At the rVV10 level, β-oxygen (O) (remark: doubtful) shows a CBM effective mass of 3.45 m_0.
According to HSE12, Ag4Br5Cu in R3m has a calculated lowest direct bandgap of 2.555 eV.
At the DFT-PBEsol level, La5Si2O12 in C2/m shows a DOS within ~0.4 eV of E_F of 0.576 states/eV per atom.
At the DFT (r2SCAN) level, lanthanum iron oxide in R-3c (AFM ↑↓↑↓) (remark: doubtful) shows a highest spin magnetic moment among all atomic sites of 3.961 μ_B and a relative energy ΔE (FM start = 0) of -326.2 meV per Fe atom. As measured, LaFeO3 (orthorhombic perovskite, Pnma) has an ordered moment of 4.6 μB (for Fe).
At the DFT-PBEsol level, MnCdAl2 in I4/mmm (remark: not the ground state; without LO-TO splitting) shows a highest Γ-point phonon frequency of 334 cm⁻¹.
According to DFT-PBEsol, Mo5Ni2Ru3 in Cm (at 10 gigapascals) has a DOS within ~0.2 eV of E_F of 0.915 states/eV per atom.
At the DFT (r2SCAN) level, GeTi in P213 shows an E_f of -0.5 eV atom⁻¹.
According to MS-B86bl, Co2InMnN in P4/mmm has a magnetization M of 1.0 μ_B/atom.
At the hybrid DFT (HSE06) level, In2SbSe in R-3m (remark: doubtful: it includes the strain energy of another functional's geometry) shows an E_f of -0.2 eV atom⁻¹.
At the DFT (r2SCAN) level, Ba2O6SnZr in P4/mmm shows an E_f of -3.1 eV atom⁻¹.
At the DFT (r2SCAN) level, BiO4Yb in I41/amd (lattice parameters set to YbVO4 values) shows a CBM effective mass of 0.23 m_0.
According to N12-SX, Li2MgNi3H9 in P-3m1 has a DOS within ~0.4 eV of E_F of 0.109 states/eV per atom.
At the TPSS level, Bi2Zn in P-3m1 (under +3.6% shear between [1-100] and [0001]) (remark: doubtful: the cells may differ in a second way, such as a distortion that only some of them made, so their differences needn't come from the stated change) shows a DOS within ~0.2 eV of E_F of 0.411 states/eV per atom.
At the RPA@r²SCAN level, LiTiNO in Pmmn (remark: doubtful: it includes the strain energy of another functional's geometry) shows an E_f of -2.1 eV atom⁻¹.
According to WC, CuHfNb2 in P4/mmm (remark: doubtful) has a mean Fermi velocity ⟨v_F⟩ of 2.749 10⁵ m/s.
According to GFN1-xTB (tight binding), 2H-NbSe2 in P63/mmc (remark: doubtful: a label or description may not fit the structure that was computed) has a DOS within ~0.2 eV of E_F of 1.514 states/eV per atom.
According to WC, Na2InAlTe4 in I-4 has a CBM effective mass of 0.21 m_0.
At the HSE06+D3(BJ) level, C18H16N2O4 in P-1 (at 1.5 gigapascals) shows a calculated VBM–CBM gap of 3.3 eV.
According to hybrid DFT (HSE06), MgNi9Y2 in R3m (-1.5% (10-10) biaxial strain) has a DOS within ~0.4 eV of E_F of 0.339 states/eV per atom, a spin polarization near the Fermi level of -18.92 % and a highest spin magnetic moment among all atomic sites of 0.796 μ_B.
At the DFT (r2SCAN) level, ILi6O5P in F-43m ((001) plane strained biaxially by +3%, remaining dimensions unchanged) shows a CBM effective mass of 0.53 m_0.
According to DFT-PBEsol, BCHf4 in I41md (lattice parameters set to Hf4CN values) has a DOS within ~0.4 eV of E_F of 0.737 states/eV per atom.
According to EAM (force field), Al3Ta2 in Cmcm (remark: doubtful: it relaxed to a cell whose proportions differ from the given one's by over 8%) has a V/N of 18 A^3/atom.
At the hybrid DFT (HSE06) level, HgInSb in C2/m (remark: doubtful: it includes the strain energy of another functional's geometry) shows an E_f of 0.0 eV atom⁻¹.
According to WC, CsH6MnNa in F-43m has a highest spin magnetic moment among all atomic sites of 2.973 μ_B, a MAE (positive for easy axis) of 0.000 meV/atom, a K_MCA (> 0 for an easy axis) of 0.000 MJ/m³ and a μ_orb of the most magnetic element of 0.003 μ_B.
At the DFT-PBEsol level, Co2Fe5Ge in I4/mmm shows a calculated VBM–CBM gap of 0.0 eV.
According to DFT-PBEsol, BaAg2AlS4 in I-42m has a DOS within ~0.2 eV of E_F of 0.372 states/eV per atom.
According to MACE-MPA-0 (machine-learned potential), CoGeRuZr in P4/nmm has an energy relative to the F-43m ordering of -36.22 meV/atom.
According to PET-OMat-S (machine-learned potential), In3Al2Ga2Sb2As5 in Cm has an E_f of -0.2 eV atom⁻¹.
At the r²SCAN+rVV10 level, Al4MnRh2 in P4/mmm (lattice parameters set to MnRh2Cd4 values) shows a DOS within ~0.4 eV of E_F of 0.473 states/eV per atom and a highest spin magnetic moment among all atomic sites of 4.019 μ_B.
According to DFT (LDA), Se2S in P1 (-1.2% biaxial strain in the (001) plane) has a calculated VBM–CBM gap of 1.3 eV.
According to DFT (r2SCAN), Al3As4Ga4N3 in Imm2 (+1% (010) biaxial strain) has a V/N of 17 A^3/atom.
At the hybrid DFT (HSE06) level, h-boron nitride (+1.5% [1-100] uniaxial strain) shows a calculated lowest direct bandgap of 4.749 eV. In experiments on BN (hexagonal (layered), P63/mmc), the smallest direct gap is 6.42 eV (film, 300 K, photocurrent excitation spectroscopy).